Computed values

* Ba2NBr (R-3m, no. 166): r²SCAN mass density 5.219 g cm⁻³, average nearest-neighbor distance 2.964 Å, lattice constant a 4.137 Å, lattice constant c 23.73 Å, mean bond length between the Br site and its 6 nearest neighbours 3.452 Å
* Zn3Li (P63/mmc, no. 194): GGA-PBEsol mass density 6.252 g cm⁻³, average nearest-neighbor distance 2.650 Å, lattice constant a 5.379 Å, lattice constant c 4.306 Å, mean interatomic distance between lithium and its 12 nearest neighbouring atoms 2.670 Å, mean interatomic distance between zinc and its 12 nearest neighbouring atoms 2.673 Å
* CdCaC2O6 (R-3, no. 148): GGA-PBEsol mass density 3.823 g cm⁻³, average nearest-neighbor distance 1.500 Å, lattice constant a 4.987 Å, lattice constant c 16.49 Å, mean bond length between the Cd site and its 6 nearest neighbours 2.305 Å
* cubic zinc monoselenide, uniaxially strained by -1.6% along [001]: GGA-PBEsol mass density 5.394 g cm⁻³, average nearest-neighbor distance 2.435 Å, minimum first-shell coordination distance d_min of Zn 2.435 Å, maximum distance from Zn to its first-shell neighbors 2.435 Å, average lateral strain 0.610 % [experiment: unstrained ZnSe (F-43m): density 5.27 g/cm³ (300 K)]
* In2GaN3 (P-3m1): GGA-PBEsol mass density 8.198 g cm⁻³, average nearest-neighbor distance 2.235 Å, lattice constant a 3.190 Å, lattice constant c 7.846 Å, mean bond length between the In site and its 6 nearest neighbours 2.303 Å
* NiAs-type SnCu: GGA-PBEsol mass density 8.270 g cm⁻³, average nearest-neighbor distance 2.588 Å, lattice constant a 4.118 Å, lattice constant c 4.984 Å, mean bond length between the Cu site and its 8 nearest neighbours 2.636 Å [experiment: a = 4.198, c = 5.096 Å (NiAs type, 298 K)]
* hcp yttrium: GGA-PBEsol mass density 4.707 g cm⁻³, average nearest-neighbor distance 3.484 Å, lattice constant a 3.598 Å, lattice constant c 5.594 Å, mean bond length between the Y site and its 12 nearest neighbours 3.541 Å [experiment: density 4.469 g/cm³ (α, hcp), a = 3.648, c = 5.732 Å (α, 298 K)]
* NbTaHfN3 (I4mm, no. 107): r²SCAN mass density 12.33 g cm⁻³, average nearest-neighbor distance 2.177 Å, lattice constant a 3.135 Å, lattice constant c 13.54 Å, mean bond length between the Ta site and its 6 nearest neighbours 2.251 Å
* PbZn2 (Fm-3m, no. 225): GGA-PBEsol mass density 8.104 g cm⁻³, average nearest-neighbor distance 2.823 Å, lattice constant a 6.519 Å, mean bond length between the Zn site and its 4 nearest neighbours 2.823 Å
* Pb2CdS3 (P-3m1): GGA-PBEsol mass density 7.310 g cm⁻³, average nearest-neighbor distance 2.835 Å, lattice constant a 4.059 Å, lattice constant c 9.916 Å, mean bond length between the Cd site and its 6 nearest neighbours 2.745 Å
* Pd2CaSi2 (I4/mmm, no. 139): GGA-PBEsol mass density 6.011 g cm⁻³, average nearest-neighbor distance 2.564 Å, lattice constant a 4.168 Å, lattice constant c 9.828 Å, mean bond length between the Pd site and its 4 nearest neighbours 2.438 Å [experiment: a = 4.22, c = 9.77 Å]
* Bi2YO4F (P4/mmm, no. 123): GGA-PBEsol mass density 8.030 g cm⁻³, average nearest-neighbor distance 2.352 Å, lattice constant a 3.796 Å, lattice constant c 8.464 Å, mean bond length between the F site and its 20 nearest neighbours 3.406 Å
* Ti3W5 (R32, no. 155): GGA-PBEsol mass density 13.91 g cm⁻³, average nearest-neighbor distance 2.578 Å, lattice constant a 7.054 Å, lattice constant c 8.831 Å, mean bond length between the Ti site and its 14 nearest neighbours 2.921 Å
* ScY3Sb4 (Pm-3m, no. 221): GGA-PBEsol mass density 5.984 g cm⁻³, average nearest-neighbor distance 3.026 Å, lattice constant a 6.052 Å, mean interatomic distance between yttrium and its 6 nearest neighbouring atoms 3.026 Å, mean interatomic distance between scandium and its 6 nearest neighbouring atoms 3.026 Å
* LiNa3F4 (Pm-3m, no. 221): GGA-PBEsol mass density 2.739 g cm⁻³, average nearest-neighbor distance 2.258 Å, lattice constant a 4.516 Å, mean interatomic distance between lithium and its 6 nearest neighbouring atoms 2.258 Å, mean interatomic distance between sodium and its 6 nearest neighbouring atoms 2.258 Å
* InScN2 (P4/mmm, no. 123), 1:1 superlattice: GGA-PBEsol mass density 6.548 g cm⁻³, average nearest-neighbor distance 2.275 Å, lattice constant a 3.217 Å, lattice constant c 4.602 Å, mean interatomic distance between scandium and its 6 nearest neighbouring atoms 2.283 Å, mean interatomic distance between indium and its 6 nearest neighbouring atoms 2.283 Å
* K4HF3 (Pm-3m, no. 221): GGA-PBEsol mass density 2.344 g cm⁻³, average nearest-neighbor distance 2.668 Å, lattice constant a 5.335 Å, mean interatomic distance between fluorine and its 6 nearest neighbouring atoms 2.668 Å, mean interatomic distance between hydrogen and its 6 nearest neighbouring atoms 2.668 Å
* TiWC (Cmmm, no. 65): GGA-PBEsol mass density 10.77 g cm⁻³, average nearest-neighbor distance 2.059 Å, lattice constant a 6.958 Å, unit cell dimension b 7.025 Å, lattice constant c 3.075 Å, mean bond length between the W site and its 3 nearest neighbours 2.084 Å
* HfF2 (I4/mmm, no. 139): GGA-PBEsol mass density 9.822 g cm⁻³, average nearest-neighbor distance 2.297 Å, lattice constant a 3.947 Å, lattice constant c 4.699 Å, mean bond length between the F site and its 6 nearest neighbours 2.314 Å
* Na3KBr4 (Pm-3m, no. 221): GGA-PBEsol mass density 3.092 g cm⁻³, average nearest-neighbor distance 3.062 Å, lattice constant a 6.124 Å, mean interatomic distance between sodium and its 6 nearest neighbouring atoms 3.062 Å, mean interatomic distance between potassium and its 6 nearest neighbouring atoms 3.062 Å
* antifluorite disodium selenide, +3% biaxial strain parallel to (001): GGA-PBEsol mass density 2.556 g cm⁻³, average nearest-neighbor distance 2.978 Å, minimum first-shell coordination distance d_min of Na 2.978 Å, maximum distance from Na to its first-shell neighbors 2.978 Å, lattice strain perpendicular to the (001) planes -1.841 % [experiment: unstrained Na2Se (Fm-3m): density 2.625 g/cm³ (283 K)]
* InCu2Hf (Fm-3m, no. 225): GGA-PBEsol mass density 11.15 g cm⁻³, average nearest-neighbor distance 2.730 Å, lattice constant a 6.304 Å, mean bond length between the Hf site and its 8 nearest neighbours 2.730 Å [experiment: a = 6.351 Å (single crystal, single-crystal X-ray diffraction)]
* NbW3 (Pm-3m): GGA-PBEsol mass density 16.22 g cm⁻³, average nearest-neighbor distance 2.857 Å, lattice constant a 4.040 Å, mean bond length between the W site and its 12 nearest neighbours 2.857 Å
* cubic aluminium arsenide, -0.75% biaxial strain parallel to (110): GGA-PBEsol mass density 3.732 g cm⁻³, average nearest-neighbor distance 2.447 Å, minimum first-shell coordination distance d_min of As 2.447 Å, maximum distance from As to its first-shell neighbors 2.455 Å, lattice strain perpendicular to the (110) planes 0.494 % [experiment: unstrained AlAs (zincblende, F-43m): density 3.76 g/cm³ (calculated from lattice parameter)]